{"formula": "rubidium erbium oxide RbErO2", "sg": "R-3m, rhombohedral", "xc": "r2SCAN+rVV10", "remark": "4f moments left out", "magnetic moment [μ_B/atom]": 0.0}
{"formula": "intermetallic Zr2Mn3Fe", "sg": "P63/mmc, hexagonal", "xc": "r2SCAN meta-GGA", "magnetic moment [μ_B/atom]": 0.7}
{"formula": "Sr2GeTcO6", "sg": "P4/mmm, tetragonal", "xc": "r2SCAN linear response, mean field", "mean-field T_N from linear-response exchange constants [K]": 1279}
{"formula": "Na3BiO3", "sg": "I-43m", "xc": "r2SCAN meta-GGA", "magnetic moment [μ_B/atom]": 0.0}
{"formula": "tetragonal BiOI", "sg": "P4/nmm", "xc": "r2SCAN+D3", "magnetic moment [μ_B/atom]": 0.0}
{"formula": "Ba2IrCd", "sg": "P63/mmc", "xc": "r2SCAN meta-GGA", "ρ_calc [g/cc]": 5.92, "cohesive energy per atom [eV/atom]": 3.28, "D(EF) [per eV per atom]": 1.009}
{"formula": "calcium manganese zinc phosphide Ca3Mn2ZnP4", "sg": "P3m1, trigonal", "xc": "r2SCAN+rVV10", "largest site-resolved magnetic moment [μ_B]": 3.89, "saturation magnetic polarisation Js [T]": 0.00, "E(lowest non-FM order) − E(FM) [meV per magnetic atom]": -371}
{"formula": "Rb4Tl4ZnO5", "sg": "I-4", "xc": "r2SCAN+rVV10", "magnetic moment [μ_B/atom]": 0.0}
{"formula": "intermetallic CeCo2Ni", "sg": "R-3m, rhombohedral", "xc": "r2SCAN meta-GGA", "largest site-resolved magnetic moment [μ_B]": 1.61, "saturation magnetic polarisation Js [T]": 0.00, "spin polarization ratio at the Fermi energy (absolute value) [%]": 0.0}
{"formula": "manganese vanadium sulfide MnVS2", "sg": "R3m, rhombohedral", "xc": "r2SCAN+rVV10", "magnetic moment [μ_B/atom]": 0.0}
{"formula": "zirconium tantalum osmium silicide Zr3TaOs3Si2", "sg": "P-62m, hexagonal", "xc": "r2SCAN meta-GGA", "magnetic moment [μ_B/atom]": 0.0}
{"formula": "vanadium chromium boride VCrB4", "sg": "R-3m, rhombohedral", "xc": "r2SCAN meta-GGA", "magnetic moment [μ_B/atom]": 0.0}
{"formula": "Na4SiO4", "sg": "P42/nmc, tetragonal", "xc": "r2SCAN meta-GGA", "volume [A^3/atom]": 12, "experiment": "Na4SiO4 (P-1): volume = 12.71 Å³/atom (diffraction)"}
{"formula": "RbBaBO3", "sg": "C2/m, monoclinic", "xc": "r2SCAN meta-GGA", "ρ_calc [g/cc]": 4.72, "E_hull (compound itself excluded from the hull) [meV per atom]": 25, "cohesive energy per atom [eV/atom]": 5.54}
{"formula": "magnesium beryllium hydride MgBe2H6", "sg": "F222, orthorhombic", "xc": "HSE06 hybrid DFT", "magnetic moment [μ_B/atom]": 0.0}
{"formula": "palladium boride Pd2B", "sg": "Pnma, orthorhombic", "xc": "r2SCAN meta-GGA", "magnetic moment [μ_B/atom]": 0.0}